Calculated properties

When orthorhombic La₂Sc₂HfZrPt₄ [#21] is calculated with PBEsol, the Debye temperature (elastic) is 198.9 K. When HgZn5S5Se [P3m1] (-2.4% uniaxial strain along [0001], other dimensions held) is calculated with HSE06, the theoretical minimum direct energy gap is 2.210 eV, the median optical transition energy is 7.348 eV, the energy difference ΔE with respect to the unstrained lattice is 5.530 meV per atom and the longitudinal stress in uniaxial tension (+) or compression (−) is -3.348 GPa. We ran PBEsol on orthorhombic ZrMnPt₂ [#47] (biaxial ε∥ = -1%, (001) plane) (remark: not the ground state) and found that its density of electronic states g(E) within roughly 0.4 eV on either side of the Fermi level is 0.848 states/eV per atom, its maximum site-projected spin moment is 2.567 μB, its energy difference ΔE with respect to the unstrained lattice is 2.301 meV per atom and its half-trace of the in-plane stress tensor (compression negative) is -2.419 GPa. When tetragonal LaAu₄Al₃ [#123] (constrained to the LaAu₄Ga₃ lattice) is calculated with PET-OMAD-S (machine-learned potential), the bulk modulus B0 is 99 GPa. We ran PBEsol on Sc6IrCo [I4/mmm] and found that its density of electronic states g(E) within roughly 0.2 eV on either side of the Fermi level is 1.363 states/eV per atom, its electron spin polarization in an energy window around EF is 8.16 % and its maximum site-projected spin moment is 0.828 μB. When monoclinic C₇H₆Cl₄N₂O₂ [#9] (at 8 GPa) is calculated with LDA, the electron effective mass m* is 1.30 mₑ. We ran r2SCAN+D3(BJ) on monoclinic C₂H₆Zn [#14] and found that its a-axis length is 6.904 angstrom, its b is 7.047 angstrom, its lattice parameter c is 7.896 angstrom, its calculated density is 1.902 g/cm^3, its average nearest-neighbor distance is 1.185 angstrom and its lattice angle β of the conventional cell is 119.8 deg. We ran PBEsol+SOC on cubic W₃Pt [#223] (constrained to the V₃Pt lattice) (remark: doubtful) and found that its density of electronic states g(E) within roughly 0.2 eV on either side of the Fermi level is 0.815 states/eV per atom. When monoclinic Hf₂Co₇ [#12] is calculated with r2SCAN, the atomic volume is 12.8 Å^3/atom. We ran HSE06 on Zr2CrMnCo2 [Cmcm] (-1.5% biaxial strain in the (100) plane) (remark: doubtful: it relaxed to a cell whose proportions differ from the given one's by over 8%) and found that its atomic volume is 16.3 Å^3/atom. We ran HSE06 on cubic Pd₃In [#221] (biaxial ε∥ = +1.2%, (110) plane) and found that its theoretical bandgap is 0.00 eV. When monoclinic Sn₃GeTe₄ [#13] is calculated with LDA (remark: doubtful: the gap is so narrow that the bands may be crossed or inverted), the theoretical bandgap is 0.14 eV. When orthorhombic zinc diphosphide [#33] (at 5 GPa) is calculated with PET-MAD-S 1.6 (machine-learned potential), the atomic volume is 18.5 Å^3/atom. In the lab, ZnP2 (P41212) at ambient pressure shows a volume of 19.99 Å³/atom (diffraction). We ran HSE06 on orthorhombic HfPt [#51] and found that its theoretical bandgap is 0.00 eV. We ran GFN1-xTB (tight binding) on orthorhombic ScB₄N₅ [#44] (remark: doubtful: it relaxed to a cell whose proportions differ from the given one's by over 8%) and found that its atomic volume is 6.6 Å^3/atom. We ran PBEsol on TiNi4Al5 [P4/mmm] (-2% biaxial strain in the (001) plane) and found that its atomic volume is 12.4 Å^3/atom. We ran PBEsol on La2Hf2O7 [P21] (remark: doubtful: two programs disagree under PBEsol) and found that its electron effective mass m* is 2.50 mₑ. When trigonal AgScSe₂ [#156] is calculated with DD-RSH-CAM, the theoretical minimum direct energy gap is 2.750 eV. When cubic VPt₇ [#225] (at 8 GPa) is calculated with PBEsol, the theoretical bandgap is 0.00 eV. When hexagonal Sc₃CoGa [#194] is calculated with PBEsol, the theoretical bandgap is 0.00 eV. We ran LAK on tetragonal Ru₂NiPtSi₂ [#123] and found that its density of electronic states g(E) within roughly 0.2 eV on either side of the Fermi level is 0.712 states/eV per atom. We ran SCAN on RhAgCuAl5 [P3m1] (remark: doubtful: it includes the strain energy of another functional's geometry) and found that its formation energy is -0.43 eV atom⁻¹. We ran r2SCAN on GaAlBP3 [Imm2] and found that its atomic volume is 17.3 Å^3/atom. We ran HSE06 on rhombohedral Y₃Ni₃Zn₂N₂ [#166] and found that its formation energy is -0.45 eV atom⁻¹.